Li4ZnFe3O8 (R-3m)
functional: r²SCAN
largest atom-resolved magnetic moment: 3.86 μB
saturation magnetization: 0.32 T
absolute DOS spin polarization at E<sub>F</sub>: 97 %
energy of the lowest non-ferromagnetic order relative to the ferromagnetic state: -16 meV per magnetic atom

Ag2SiP2 (I-42d)
functional: HSE06
calculated energy gap: 0.7 eV

CsMg<sub>4</sub>As<sub>3</sub> (P4/mmm)
functional: r²SCAN+rVV10
heat of formation: -0.8 eV/atom

(H<sub>3</sub>O)<sub>2</sub>Sr(SO<sub>4</sub>)<sub>2</sub> (R-3)
functional: an optimally tuned hybrid (PBE-based)
tuned amount of Fock exchange in the short range: 40.1 %
spread of the Wannier function used for tuning: 3.17 Å²

YCrS<sub>3</sub> (Pnma)
functional: r²SCAN+rVV10
remark: the magnetic order is undecided
largest atom-resolved magnetic moment: 2.67 μB
saturation magnetization: 0.00 T
energy of the lowest non-ferromagnetic order relative to the ferromagnetic state: 0.0 meV per magnetic atom

CsGaTeSe (Immm)
functional: r²SCAN
heat of formation: -1.0 eV/atom

NaCr<sub>2</sub>O<sub>4</sub> (C2/m)
functional: PBE
net magnetic moment μ: 0.0 μB/atom

CsPrCdTe3 (Cmcm)
functional: r²SCAN+rVV10
volume: 39 Å³/atom
experiment: volume = 38.59 Å³/atom (293 K, diffraction)

BaCuSe2 (P4/nmm)
functional: r²SCAN
volume: 25 Å³/atom

KMg<sub>2</sub>PS (I4mm)
functional: r²SCAN
heat of formation: -1.1 eV/atom

Cs2NaTlBr6 (Fm-3m)
functional: r²SCAN
volume: 36 Å³/atom

BaSiF<sub>6</sub> (R-3m)
functional: PBE0
calculated E<sub>g</sub> (direct): 10.82 eV
D<sub>calc</sub>: 4.36 g/cm^3
energy relative to competing phases: -122 meV per atom
experiment: density = 4.29 g/cm³ (294 K)